PBE+U gives NaGdCu2F8 [I422] a lattice constant a of 5.523 Å and a lattice constant c of 10.45 Å.

PBE+D3(BJ) gives NaKHgTe2 [P-4m2] an energy of formation of -0.41 eV/atom.

DFT (LDA) gives Mo2S3Se [P3m1] (remark: doubtful: it includes the strain energy of another functional's geometry) an energy of formation of -1.00 eV/atom.

r2SCANh gives KNaH2Te2 [Pm] a theoretical band gap of 3.27 eV.

As measured, Ni0.75Pd0.25 (alloy, Fm-3m) has a saturation moment per atom of 0.59 μB. DFT-PBE gives Ni3Pd [Fm-3m] a net moment of 0.54 μB/atom.

DFT (LDA) predicts that Y2FeAlO6 [Fm-3m] (at 20 GPa) has a density of states within about 0.2 eV of the Fermi level of 0.333 states/eV per atom, a spin polarisation near the Fermi level of -99.83 % and a largest spin moment on one atom of 0.837 μB.

In experiments on CoFe (ordered CsCl type, Pm-3m) at ambient pressure, the saturation moment per atom is 2.5 μB (298 K, atomically ordered, approximate value). DFT-PBE gives CoFe [Pm-3m] (at 6 GPa) a net moment of 2.20 μB/atom.

PBE0@PBE predicts that Ga2AlAs3 [Imm2] (+1% biaxial strain in the (001) plane) has a theoretical band gap of 2.16 eV.

DFT-PBE gives SnSi3O8 [C2] a mean electron mass of 0.80 m_e.

DFT-PBEsol gives TiC3O8 [Cmmm] (remark: doubtful) a hole mass (harmonic mean over directions) of 0.812 m_e.

DFT-PBE predicts that TlCdLaMoO6 [F-43m] has a density of 7.530 g/cm³, a mean distance to the nearest neighbour of 2.152 Å, a lattice constant a of 8.298 Å and a mean distance from the Cd site to its 6 nearest neighbours of 2.232 Å.

DFT-PBEsol gives Cr2AlB2 MAB phase (+0.5% biaxial strain in the (100) plane) a longest distance from Cr to its first shell of neighbours of 2.174 Å and a strain normal to the (100) plane of -0.219 %.